| compound | space group | functional | result | measured |
|---|---|---|---|---|
| orthorhombic BeSiN2 | Pna21 | AFQMC on the volume (with the RPA's size correction) | AFQMC bulk modulus 235.5 GPa; V_0 (AFQMC) 8.37 A^3/atom; auxiliary-field quantum Monte Carlo correction to the volume 0.5 % | volume = 8.36 Å³/atom (diffraction) |
| scheelite-type CaSeO4 | - | AFQMC on the volume (with the RPA's size correction) | AFQMC bulk modulus 89.5 GPa; V_0 (AFQMC) 12.21 A^3/atom; auxiliary-field quantum Monte Carlo correction to the volume 0.1 % | - |
| ZrSnO4 | Cmmm, orthorhombic | AFQMC on the volume (with the RPA's size correction and r2SCAN's curve) | AFQMC bulk modulus 218.9 GPa; V_0 (AFQMC) 12.36 A^3/atom | - |
| MgZnTi2O6 | R3, rhombohedral | AFQMC on the volume (with the RPA's size correction) | AFQMC bulk modulus 172.5 GPa; V_0 (AFQMC) 10.27 A^3/atom; auxiliary-field quantum Monte Carlo correction to the volume 0.0 % | - |
| ZnAlPS | R3m | AFQMC on the volume (with the RPA's size correction) | AFQMC bulk modulus 83.3 GPa; V_0 (AFQMC) 20.08 A^3/atom; auxiliary-field quantum Monte Carlo correction to the volume 0.1 % | - |
| zircon-type ScAsO4 | I4_1/amd, tetragonal | AFQMC on the volume (with the RPA's size correction) | AFQMC bulk modulus 158.2 GPa; V_0 (AFQMC) 11.44 A^3/atom; auxiliary-field quantum Monte Carlo correction to the volume -0.8 % | - |
| Li2AgF3 | P-3m1 | AFQMC on the volume (with the RPA's size correction) | AFQMC bulk modulus 85.4 GPa; V_0 (AFQMC) 10.01 A^3/atom; auxiliary-field quantum Monte Carlo correction to the volume 2.7 % | - |
| SrAgP | P6_3/mmc, hexagonal | AFQMC on the volume (with the RPA's size correction) | AFQMC bulk modulus 60.3 GPa; V_0 (AFQMC) 23.01 A^3/atom; auxiliary-field quantum Monte Carlo correction to the volume 0.3 % | volume = 23.09 Å³/atom (diffraction) |
| CaPbF6 | Fm-3m, cubic | AFQMC on the volume (with the RPA's size correction) | AFQMC bulk modulus 56.6 GPa; V_0 (AFQMC) 19.57 A^3/atom; auxiliary-field quantum Monte Carlo correction to the volume -2.3 % | - |
| Ga3SiCN3 | Pm, monoclinic | AFQMC on the volume (with the RPA's size correction) | AFQMC bulk modulus 200 GPa; V_0 (AFQMC) 11.09 A^3/atom; auxiliary-field quantum Monte Carlo correction to the volume 0.5 % | - |
| CuAlGeTe4 | I-4 | AFQMC on the volume (with the RPA's size correction) | AFQMC bulk modulus 42.5 GPa; V_0 (AFQMC) 29.13 A^3/atom; auxiliary-field quantum Monte Carlo correction to the volume -2.1 % | - |
| Ag2CdSiO4 | I-4, tetragonal | AFQMC on the volume (with the RPA's size correction) | AFQMC bulk modulus 100.6 GPa; V_0 (AFQMC) 13.27 A^3/atom; auxiliary-field quantum Monte Carlo correction to the volume -0.2 % | - |